Simulation summary

Q: What does r²SCAN give for tetragonal ScTi2Ni4Pd5 [P4/mmm, no. 123]?
A: The volume per atom is 13.6 Å3/atom.

Task: estimate the r2SCAN+rVV10 result for trigonal In2Te [P-3m1, no. 164].
Answer: volume per atom 30.1 Å3/atom

Task: estimate the r²SCAN result for Ta6Au7C4 [R3m].
Answer: volume per atom 14.8 Å3/atom

Task: estimate the r²SCAN result for orthorhombic LiIrO4 [Cmmm, no. 65].
Answer: volume per atom 10.7 Å3/atom

Task: estimate the r2SCAN+rVV10 result for Al4O2(BO4)(BO3) [Cmc21].
Answer: volume per atom 10.0 Å3/atom
In experiments on Al4O2(BO4)(BO3) (C2/m), the volume is 10.30 Å³/atom (293 K, diffraction).

Q: What does r²SCAN give for hexagonal Hf2TaC2N [P6_3/mmc, no. 194]?
A: The volume per atom is 11.7 Å3/atom.

Q: What does r²SCAN give for orthorhombic RhPtGa [Pnma, no. 62]?
A: The volume per atom is 14.3 Å3/atom.

Q: What does r2SCAN+rVV10 give for CoSc2SbI2 [P3m1]?
A: The volume per atom is 27.1 Å3/atom.

Task: estimate the r²SCAN result for hexagonal Co3Ir4 [P6_3/m, no. 176].
Answer: volume per atom 13.0 Å3/atom

Q: What does r2SCAN+rVV10 give for rhombohedral Na2Li4Ti3Cl18 [R-3, no. 148]?
A: The volume per atom is 22.1 Å3/atom.

Q: What does r²SCAN give for Sr6PtTi5O18 [C2/m]?
A: The volume per atom is 12.0 Å3/atom.

Q: What does r²SCAN give for rhombohedral Th5N4H8 [R-3m, no. 166]?
A: The volume per atom is 13.3 Å3/atom.

Task: estimate the HSE06 result for triclinic Bi8In3IrTa3SbO28 [P1, no. 1].
Answer: volume per atom 14.2 Å3/atom

Q: What does r²SCAN give for Y4Pt2N [Pbam]?
A: The volume per atom is 22.6 Å3/atom.

Task: estimate the r²SCAN result for CaSi2S5 [C2/m].
Answer: volume per atom 27.1 Å3/atom

Task: estimate the r²SCAN result for cubic Rb2VPN4 [F-43m, no. 216].
Answer: volume per atom 15.3 Å3/atom

Task: estimate the r²SCAN result for rhombohedral Ni2SeS [R3m, no. 160].
Answer: volume per atom 14.9 Å3/atom

Q: What does r²SCAN give for hexagonal SmMgCu [P-62m, no. 189]?
A: The volume per atom is 22.1 Å3/atom.

Q: What does r2SCAN+rVV10 give for RbPt2In3 [P4/nmm]?
A: The volume per atom is 25.0 Å3/atom.

Task: estimate the r2SCAN+rVV10 result for tetragonal MgGa2Te4 [I-4, no. 82].
Answer: volume per atom 31.9 Å3/atom

Task: estimate the HSE06 result for trigonal SiC (silicon carbide) [P-3m1, no. 164].
Answer: volume per atom 10.5 Å3/atom
In the lab, SiC (R3m) shows a volume of 10.33 Å³/atom (diffraction).

Q: What does r²SCAN give for orthorhombic AlZr3Si2Se3 [Pmmn, no. 59]?
A: The volume per atom is 18.9 Å3/atom.

Q: What does r²SCAN give for triclinic Hf7O8N4 [P-1, no. 2]?
A: The volume per atom is 12.0 Å3/atom.

Q: What does r2SCAN+D4 give for monoclinic arsenic triselenide [P2_1/c, no. 14]?
A: The volume per atom is 28.9 Å3/atom.
When As2Se3 (P21/c) is measured, the volume is 25.62 Å³/atom (diffraction).